Calculated properties

compound & space group & system & method & remark & result & experimental value \\
\hline
trigonal Zn2BeSeTe2 & P3m1, #156 & (11-20) slab, 10.2 Å thick film & HSE06 & - & surface energy 0.28 J/m² & - \\
orthorhombic ZrGeSiN4 & I212121, #24 & neutral nitrogen monovacancy (4-fold site), 28-atom supercell & HISS & doubtful & calculated widest gap near the Fermi level 1.154 eV & - \\
cubic Pt6CoFe & Fm-3m, #225 & - & GAM & - & volume 15.0 Å³ per atom & - \\
HfNiCuIn & P-3m1 & neutral Ni-on-Cu antisite, 32-atom cell & r2SCAN+rVV10 & - & density of states within about 0.4 eV of the Fermi level 0.486 states/eV per atom & - \\
orthorhombic Co2Cu4Ba4O4SeS3 & Amm2, #38 & - & PBEsol & - & density 6.446 g/cm³; mean distance to the nearest neighbour 2.300 Å; lattice constant a 5.475 Å; lattice constant b 5.475 Å; lattice constant c 19.95 Å; mean distance from S to its 4 nearest neighbours 2.355 Å & - \\
AlBNP & R3m & neutral B vacancy, 64-atom cell & r2SCAN+D3(BJ) & - & largest shift of a host atom 0.240 Å & - \\
rhombohedral Ga2NAs & R3m, #160 & - & PET-OMAD-S (machine-learned potential) & - & volume 16.6 Å³ per atom & - \\
triclinic ordered SiSe0.5S0.5 & P1, #1 & - & rev-vdW-DF2 & - & formation energy -0.37 eV per atom & - \\
monoclinic Pb2MgI6 & C2/m, #12 & isolated sheet, number of layers: 1 & r2SCAN+D3(BJ) & - & cleavage energy 0.17 J/m² & - \\
kyanite (Al2SiO5) & - & iridium incorporated on the aluminum sublattice (site 1 of 4), 1 out of 8 & PBEsol & - & substitution energy 7.46 eV & - \\
monoclinic Zn4Cd2Mg2Te5Se3 & Pm, #6 & - & r²SCAN & - & volume 29.0 Å³ per atom & - \\
Pt6Ni2Al & C2/m & (001) surface, 7.7 Å film & PBEsol & - & net magnetic moment 0.00 μB per atom & - \\
monoclinic HgCd5O6 & C2/m, #12 & (010) slab, 15.0 Å thick film & r²SCAN & - & mean distance to the nearest neighbour 2.299 Å; distance between the film's outermost nuclei 13.24 Å; shortest distance between two atoms 2.264 Å & - \\
orthorhombic Li2H4O2BrI & Pmm2, #25 & neutral hydrogen monovacancy (site 1 of 2), 40-atom cell, chemical potentials of the pure elements & LAK & doubtful: it includes the strain energy of another functional's geometry & formation energy 2.18 eV & - \\
cubic AlGaYLa & F-43m, #216 & - & PBEsol & - & density of states within about 0.4 eV of the Fermi level 0.510 states/eV per atom & - \\
tetragonal InPd3La2Si4 & P-4m2, #115 & neutral indium antisite on the silicon site (site 2 of 3), 30-atom cell, chemical potentials of the pure elements & rMS-RPBEl & doubtful: it includes the strain energy of another functional's geometry & formation energy 0.77 eV & - \\
hexagonal Ga4MgSr & P6/mmm, #191 & - & SevenNet-0 (machine-learned potential) & - & elastic constant C44 8.10 GPa; Poisson's ratio (Hill average) 0.399; longitudinal speed of sound in a polycrystal 3.104 km/s; transverse speed of sound in a polycrystal 1.274 km/s; elastic Debye temperature 153.1 K & - \\
rhombohedral Sn2HfMg & R-3m, #166 & (10-10) slab, 8.6 Å thick film & HSE12 & doubtful: it includes the strain energy of another functional's geometry & surface energy 0.92 J/m² & - \\
orthorhombic TaLa2N3O & Immm, #71 & (100) slab, 9.9 Å thick film & MACE-MPA-0 (machine-learned potential) & - & surface energy 1.08 J/m² & - \\
trigonal TiHf2Te6 & P-3m1, #164 & iodine incorporated on the tellurium sublattice (site 1 of 3), 1 out of 24 & HSE06+D3(BJ) & - & substitution energy -0.28 eV & - \\
tetragonal WTaN & P4/nmm, #129 & (100) slab, 4.6 Å thick film & r²SCAN & - & surface energy 3.58 J/m² & - \\
5H-CaAlSi & P-6m2 & Ge substituting for Si (site 3 of 3), 1 in 20 & r²SCAN & - & substitution energy -0.27 eV & - \\
Sn2TiO4 & P42/mbc & As substituting for Ti, 1 in 4 & v2-sregTM & doubtful: the k-mesh, or the interpolation on it, may be too coarse & calculated widest gap near the Fermi level 0.337 eV & Sn2TiO4 (P42/mbc): optical gap 1.5 eV (roughly, the onset of the photovoltage, at an unstated temperature, by surface photovoltage spectroscopy, on a powder) \\
rhombohedral WRbCl6 & R-3m, #166 & - & PET-MAD-S 1.6 (machine-learned potential) & - & lowest optical phonon at the zone centre (negative if imaginary) -34.35 cm⁻¹ & - \\
CaPb2Te3 & P-3m1 & (11-20) surface, 11.3 Å film & r²SCAN & - & ionization potential 4.65 eV & - \\
CoPt & I41/amd & (101) surface, 10.0 Å film & HSE06 & - & calculated band gap 0.00 eV & bulk CoPt (phase not stated): band gap 0 eV (metallic, no gap) \\
RhPt4Al5 & P4/m & (101) surface, 8.5 Å film & r²SCAN & - & work function 4.51 eV & - \\
orthorhombic Cd2MgSSe2 & Immm, #71 & neutral magnesium monovacancy, 30-atom supercell & HSE06 & - & calculated widest gap near the Fermi level 1.298 eV; calculated gap between filled and empty levels 0.000 eV & - \\
trigonal Pb2K2Ge2O7 & P-3, #147 & - & HSE06 & - & volume 18.0 Å³ per atom & - \\
tetragonal Rh4Sc & I4/m, #87 & (110) slab, 12.9 Å thick film & PBEsol & - & surface energy 2.87 J/m² & - \\
rhombohedral AlFe3Y2 & R-3m, #166 & neutral oxygen interstitial, 24-atom cell, chemical potentials of the pure elements & HSE06 & doubtful: it includes the strain energy of another functional's geometry & formation energy -3.42 eV & - \\
CaScTaIr2 & I-4m2 & (100) surface, 8.7 Å film & MS-B86bl & - & calculated band gap 0.00 eV & - \\